When SeTe2Zn3 (Imm2) is calculated with PET-OMat-S (machine-learned potential), the minimum optical phonon frequency ω_min at the Γ point (imaginary modes negative) is 49.70 cm⁻¹. We ran PET-OMat-S (machine-learned potential) on NaPb5 (P-421m) and found that its ΔHf is 0.04 eV atom⁻¹. When Mg4CdO5 (I4/m) is calculated with HSEsol, the calculated lowest direct bandgap is 4.517 eV. We ran DFT (PBE) on CGe2Si (P3m1) (-1.5% (0001) biaxial strain) and found that its calculated VBM–CBM gap is 0.00 eV. When InAl2N3 (Cm) (+1% biaxial strain in the (010) plane) is calculated with DFT (PBEsol), the distance from nitrogen to the furthest atom in its first coordination sphere is 2.167 Å and the εzz (z normal to the (010) plane) is -0.677 %. When HfZr3S2Se6 (Pm) (-3% uniaxial strain along [010]) is calculated with PBE+D3(BJ), the total energy per atom referenced to zero strain is 7.994 meV per atom and the tension-positive uniaxial stress is -3.505 GPa. When MgZnO2 (P3m1) (P3m1 order with 17% unlike pairs) is calculated with r2SCAN0, the calculated VBM–CBM gap is 4.21 eV. Experiment gives Mg0.5Zn0.5O (alloy) a band gap of 4.5 eV (film, metastable solid solution). We ran DFT-LDA on bcc Cu and found that its density of states within about 0.2 eV of the Fermi energy is 0.306 states/eV per atom and its Fermi-surface average of vF is 10.88 10⁵ m/s. We ran rVV10 on BGaP2 (P-6m2) (remark: doubtful) and found that its hole effective mass mh* harmonically averaged over directions is 0.636 m₀. We ran DFT (PBE) on wurtzite InSb (P63mc) and found that its unit cell dimension a is 4.681 Å, its unit-cell parameter c is 7.699 Å, its crystal density is 5.378 g/cm^3, its mean NN distance is 2.871 Å, its minimum first-shell coordination distance d_min of In is 2.871 Å and its distance from indium to the furthest atom in its first coordination sphere is 2.881 Å. In experiments on InSb (P63mc), a = 4.571, c = 7.522 Å (nanostructure, X-ray diffraction). In experiments on InSb (zincblende, F-43m), the density is 5.7751 g/cm³ (300 K). When Hf3ZrN2 (Amm2) (at 10 GPa) is calculated with DFT (PBEsol), the average volume per atom is 14.6 Å³/atom. We ran DFT (PBEsol) on AgAuIn4Sn4 (C2) (constrained to the CuIn4AuSn4 lattice) and found that its density of states within about 0.2 eV of the Fermi energy is 0.410 states/eV per atom. We ran RPBE on Al2GaInO6 (R3) (uniaxially strained by -2% along [0001]) and found that its average volume per atom is 10.2 Å³/atom. When γ′-AlPt3 (constrained to the Pt3Ni lattice) is calculated with r2SCAN meta-GGA, the density of states within about 0.2 eV of the Fermi energy is 0.623 states/eV per atom and the Fermi-surface average of vF is 4.076 10⁵ m/s. When S3SeZn4 (P3m1) (uniaxially strained by -1% along [11-20]) is calculated with DFT (PBEsol), the calculated VBM–CBM gap is 1.50 eV. When cubic perovskite O3SrZr ((111) in-plane biaxial strain of +3%, no out-of-plane cell relaxation) is calculated with MACE-MPA-0 (machine-learned potential), the total energy per atom referenced to zero strain is 27.72 meV per atom and the mean in-plane normal stress in the tension-positive convention is 9.346 GPa. When 2H-Ge (uniaxial [11-20] strain of +1%, laterally clamped) is calculated with DFT-LDA, the total energy per atom referenced to zero strain is 1.005 meV per atom and the tension-positive uniaxial stress is 1.472 GPa. We ran DFT (PBE) on Hf2NbO8Zr (P-4m2) (uniaxially strained by +1.5% along [110]) and found that its total energy per atom referenced to zero strain is 2.860 meV per atom and its tension-positive uniaxial stress is 5.683 GPa. We ran r2SCAN meta-GGA on a sheet of Bi2Te3 (+2.25% biaxial strain in its plane) and found that its minimum optical phonon frequency ω_min at the Γ point (imaginary modes negative) is 35.04 cm⁻¹. When C6Co12Eu (R-3m) is calculated with PBE+U, the ΔHf is 0.09 eV atom⁻¹. We ran DFT (PBE) on AsGaMo6 (Pm-3) (-1% (001) biaxial strain) and found that its calculated VBM–CBM gap is 0.00 eV. When Cu3GdMn4O12 (Im-3) is calculated with PBE+U, the unit cell dimension a is 7.429 Å. When HfRhGe (P-62m) (+2% uniaxial strain along [0001]) is calculated with r2SCAN meta-GGA, the average volume per atom is 16.3 Å³/atom. We ran optB86b-vdW on MoSeTe (R3m) and found that its hole effective mass mh* harmonically averaged over directions is 1.174 m₀.